First-principles data

Compound & Symmetry & Case & Functional & Remark & Result & experiment \\
\hline
CsCaSbCl$_6$ & P312 & (0001)-plane biaxial strain: +0.5% & DD-r²SCANH & - & E$_{onset}$ (α = 10 μm⁻¹) 5.990 eV; optical reflectance for 589 nm light 6.450 %; refractive index n (λ = 589 nm) 1.681; optical extinction coefficient at a wavelength of 589 nm 0.000; refractive index n (λ = 193 nm) 1.771; optical extinction coefficient at a wavelength of 193 nm 1.997 & - \\
Zr$_2$VCo$_2$Cu & P1 & - & PET-OMat-S (machine-learned potential) & - & E$_f$ -0.21 eV/atom & - \\
Y$_2$SnTe$_4$ & Cm & - & PET-OMat-S (machine-learned potential) & - & E$_f$ -1.08 eV/atom & - \\
ordered AlP$_{0.5}$Sb$_{0.5}$ & Ama2 & - & WC & doubtful: it includes the strain energy of another functional's geometry & energy relative to the I-42d ordering 26.36 meV per atom & - \\
Pd$_3$Se$_4$ & C2/m & - & PBEsol+DMFT & - & largest paramagnetic-state d-shell local moment at long times 0.043 μ_B; largest instantaneous d-electron local moment 0.934 μ_B; quasi-particle mass in units of the bare band mass 1.058 & - \\
Mn$_3$PO$_7$ & R3m & - & PBEsol & - & density of states within about 0.4 eV of the Fermi energy 0.348 states/eV per atom; spin polarization near E$_F$ 89.95 %; largest on-site spin moment 3.645 μ_B & - \\
K$_2$Sc$_2$O$_2$TeS & Pmm2 & in the K$_2$Ga$_2$O$_2$TeS lattice & r2SCAN & - & density of states within about 0.2 eV of the Fermi energy 0.233 states/eV per atom & - \\
CdZn2HgTe4 & I-4 & - & PET-MAD-S 1.6 (machine-learned potential) & without LO-TO splitting & highest phonon wavenumber at q = 0 (without LO–TO splitting) 179 cm⁻¹ & - \\
Cr8Al & C2/m & - & SevenNet-0 (machine-learned potential) & - & polycrystalline shear modulus in the Voigt-Reuss-Hill approximation 45.37 GPa; E$_{Hill}$ 126.3 GPa; Poisson's ratio (Hill) 0.392; polycrystalline longitudinal sound velocity 6.131 km/s; aggregate shear-wave velocity V$_S$ 2.584 km/s; Debye temperature derived from elastic moduli 379.7 K & - \\
Ta$_3$WSi$_2$C$_6$ & P3m1 & - & PBEsol & - & E$_f$ 0.17 eV/atom & - \\
C$_{10}$H$_{10}$Cl$_2$HgN$_6$O$_2$ & P-1 & at 3 GPa & r²SCAN+rVV10 & - & atomic volume 9.5 Å³/atom & C10H10Cl2HgN6O2 (P-1) at ambient pressure: volume = 11.54 Å³/atom (298 K, diffraction) \\
C$_6$Cl$_4$S$_4$ & P2$_1$/c & uniaxial [001] strain of +2.4% & r²SCAN+D3(BJ) & - & electron band mass 1.39 m_e & - \\
NiPd$_5$In$_4$ & C2/m & - & PBEsol & doubtful & density of states within about 0.2 eV of the Fermi energy 0.419 states/eV per atom & - \\
GaSbO$_4$ & Pnc2 & - & AM05 & - & atomic volume 10.9 Å³/atom & - \\
Fe3Ir & P4/mmm & - & r2SCAN & - & bulk modulus B 218 GPa & - \\
LaRuSbO6 & P312 & - & optPBE-vdW & - & minimum optical phonon frequency ω$_{min}$ at the Γ point (imaginary modes negative) 118.1 cm⁻¹ & - \\
HfFeBC & P4/nmm & - & OFR2 & not the ground state & density of states within about 0.2 eV of the Fermi energy 0.269 states/eV per atom; spin polarization near E$_F$ -34.37 %; largest on-site spin moment 1.450 μ_B & - \\
CsScH2P2O8 & P21/c & +3% uniaxial strain along [100] & r2SCAN & - & static dielectric constant κ 8.2 & - \\
LaCoZn$_3$ & Pm-3m & at 5 GPa & optB88-vdW+SOC & - & net magnetic moment μ 0.00 μ_B/atom & - \\
TaV$_4$Mo & Cmmm & - & HSE06 & - & calculated energy gap 0.00 eV & - \\
Co2NiCu & P21/m & +3% uniaxial strain along [100] & r2SCAN & - & net magnetic moment μ 1.10 μ_B/atom & - \\
Ag$_7$Zr$_6$F$_{31}$ & R-3 & uniaxial [11-20] strain of -0.5% & PBEsol & - & E$_{strain}$ 0.078 meV per atom; uniaxial stress (+ tensile, − compressive) -0.400 GPa & - \\
TiFe$_5$ & F-43m & - & SevenNet-l3i5 (machine-learned potential) & - & bulk modulus B 123 GPa & - \\
YZrSbO6 & P-31c & - & LDA & doubtful: it includes the strain energy of another functional's geometry & E$_f$ -3.06 eV/atom & - \\
Ag2InF5 & Cmcm & +1% biaxial strain in the (010) plane & GW (G₀W₀@HSE06) & - & calculated direct band gap 4.774 eV & - \\
antifluorite Mg$_2$Ge & - & - & PET-OMat-S (machine-learned potential) & - & atomic volume 22.0 Å³/atom & - \\
Cu$_5$Zn$_4$Pb & P4/mmm & - & BEEF-vdW & - & calculated energy gap 0.00 eV & - \\
Fe6GaGe & P4/mmm & - & SevenNet-0 (machine-learned potential) & - & E$_f$ -0.20 eV/atom & - \\
La$_2$YSbAs & Pmc2$_1$ & in the La$_2$YSbP lattice & PBEsol & - & density of states within about 0.2 eV of the Fermi energy 0.921 states/eV per atom & - \\
V2Mn & I4/mmm & - & r2SCAN & - & atomic volume 12.1 Å³/atom & - \\
NaSbO2 & C2/c & - & B1WC & - & calculated energy gap 2.23 eV & - \\
Cs$_2$NaScCl$_6$ double perovskite & Fm-3m & (001)-plane biaxial strain: -2% & mBEEF & - & calculated energy gap 4.50 eV & - \\